DFT results

PBEsol gives Mg6S4SeTe in P3m1 (remark: doubtful) a static dielectric constant of 7.

PET-MAD-S 1.6 (machine-learned potential) predicts that Zn5S4Te in R3m has a bulk modulus of 67 GPa.

PET-OMat-S+D3(BJ) (machine-learned potential) predicts that GeTi3O8 in P312 (uniaxial [0001] strain of -3%) has a lowest optical phonon at the zone centre (negative if imaginary) of -55.87 cm⁻¹.

PBE predicts that Ni4AgCuSn2 in R-3m has a volume of 14 Å³ per atom.

BLYP gives Ba2LaNbO6 in C2/m (-2.4% biaxial strain in (010), no Poisson relaxation) a calculated smallest direct gap of 3.282 eV.

PBE predicts that CoPO4 in P3121 has a density of states within about 0.4 eV of the Fermi level of 0.414 states/eV per atom, a spin polarisation near the Fermi level of -93.65 % and a largest spin moment on one atom of 2.722 μB. As measured, CoPO4 (Pnma) has an ordered moment of 3.1 μB (for Co, neutron powder diffraction).

r2SCAN+D3(BJ)-ATM+SOC predicts that MoReS2Te2 in P-6m2 (remark: doubtful: it includes the strain energy of another functional's geometry) has a formation energy of -0.3 eV per atom.

PET-MAD-S 1.6 (machine-learned potential) gives YGa2N3 in P-3m1 a bulk modulus of 209 GPa.

r2SCAN predicts that RuAsSb in Pmn2_1 (remark: without LO-TO splitting) has a highest zone-center phonon of 280 cm⁻¹.

r2SCAN gives In2AlSb3 in I-4m2 a lattice constant a of 4.546 Å, a lattice constant c of 19.27 Å, a density of 5.184 g/cm³, a mean distance to the nearest neighbour of 2.763 Å, a shortest distance from Al to its first shell of neighbours of 2.706 Å and a longest distance from Al to its first shell of neighbours of 2.706 Å.

PBEsol predicts that WSO6 in P4/mmm has a volume of 12 Å³ per atom.

revTPSS predicts that MgHg2Zn2S5 in Imm2 has a calculated smallest direct gap of 1.136 eV.